DFT results

When Ga₃Hf₅ (P6₃/mcm, no. 193) (+1.6% biaxial strain in the (0001) plane) is calculated with optB86b-vdW, the DOS within ~0.4 eV of EF is 0.823 states/eV per atom, the elastic strain energy is 8.405 meV/atom and the average in-plane stress (σxx + σyy)/2 (tensile > 0) is 4.402 GPa.

When C6H2Br2N2O (P212121) (at 3 GPa) is calculated with LDA (remark: doubtful), the hole effective mass (harmonic mean over directions) is 5.019 m0.

When LiNbO₆Sc₂ (R3, no. 146) is calculated with HSE06, the lowest photon energy hν with α ≥ 10 μm⁻¹ is 5.677 eV, the R(589 nm) is 11.05 %, the refractive index n (λ = 589 nm) is 1.996, the optical extinction coefficient at a wavelength of 589 nm is 0.000, the refractive index n (λ = 193 nm) is 2.635 and the optical extinction coefficient at a wavelength of 193 nm is 0.769.

When BaLa₂MgS₅ (I4/mcm, no. 140) (+2% uniaxial strain along [110]) is calculated with r2SCAN, the calculated lowest direct bandgap is 1.865 eV.

When C₄Nb₂TiW (R3m, no. 160) is calculated with r2SCAN, the E_f is -0.60 eV/atom.

When ScPdCu3Ni (R3m) (+0.5% biaxial strain in the (0001) plane) is calculated with r2SCAN, the DOS within ~0.2 eV of EF is 0.415 states/eV per atom, the elastic strain energy is 0.521 meV/atom and the average in-plane stress (σxx + σyy)/2 (tensile > 0) is 1.301 GPa.

We ran r2SCAN on O₅SeSn (C2/c, no. 15) (at 1.5 GPa) and found that its atomic volume is 14.0 A^3/atom.

We ran rev-vdW-DF2 on GeIn2Te4 (R-3m) and found that its DOS within ~0.2 eV of EF is 0.304 states/eV per atom.

Measurements on CO2 (alpha-CO2 (cubic), Pa-3) find a highest zone-centre phonon of 2344 cm⁻¹ (film, 65 K, infrared transmission spectroscopy). When CO₂ (Cmce, no. 64) (at 1 GPa) is calculated with r²SCAN+rVV10 (remark: without LO-TO splitting), the highest optical phonon frequency at Γ is 2392 cm-1.

We ran CHGNet 0.3.0 (machine-learned potential) on V5Pd (P4/mmm) (+1.6% biaxial strain in the (001) plane) and found that its atomic volume is 14.0 A^3/atom.

We ran TASK on PbZrSe3 (Pnma) and found that its calculated lowest direct bandgap is 1.647 eV.

We ran r2SCAN on Al₂N₂TaTi₃ (P-3m1, no. 164) (-1% uniaxial strain along [11-20]) and found that its avg. transverse strain εT is 0.232 %.